Computed values

We ran PBE+D3(BJ) on Mg4CuAs3 (P-6m2) (at 4 GPa) and found that its computed E_gap is 0.00 eV.

We ran PBE on ordered Sc0.8In0.2N (R-3m) and found that its heat of formation is -1.45 eV per atom.

We ran r2SCAN on InAuTeSe (R3m) (on the lattice of AuBiTeSe) and found that its nearest-neighbor distance averaged over all atoms is 2.817 angstrom and its mean bond length between the In site and its 6 nearest neighbours is 3.031 angstrom.

When 2H-copper aluminum oxide (+2.4% biaxial strain in the (0001) plane) is calculated with r2SCAN, the atomic volume is 10.3 Å3/atom. In the lab, unstrained CuAlO2 (P63/mmc) shows a volume of 9.99 Å³/atom (diffraction).

We ran PBE on ordered Nb0.5Ta0.5TiSi2 (Pmm2) (remark: doubtful: it includes the strain energy of another functional's geometry) and found that its heat of formation is -0.41 eV per atom.

When ordered Sn0.1Si0.4Ge0.5 (Cm) (-1% uniaxial strain along [001]) is calculated with r2SCAN, the atomic volume is 22.4 Å3/atom.

When PbZnEr (F-43m) is calculated with SevenNet-l3i5 (machine-learned potential) (remark: not the ground state), the lowest optical phonon frequency at Γ (imaginary shown as negative) is 108.9 cm^-1.

We ran r2SCAN on ordered HfGe0.5Si0.5S (P-4m2) and found that its heat of formation is -1.23 eV per atom.

When strontium lanthanum gallate (I4mm) (-1.5% biaxial strain in the (100) plane, other dimensions held) is calculated with HSE06@PBE, the computed E_gap is 5.19 eV.

We ran SCAN on VLi8O6 (R-3) (+1% biaxial strain in the (0001) plane) and found that its largest local spin magnetic moment μ_spin is 1.022 μB.

When L10 GaMn is calculated with PBE, the heat of formation is -0.14 eV per atom.

We ran rSCAN on α-GeTe (R3m) and found that its atomic volume is 27.9 Å3/atom. In experiments on GeTe (Fm-3m), the volume is 27.27 Å³/atom (diffraction).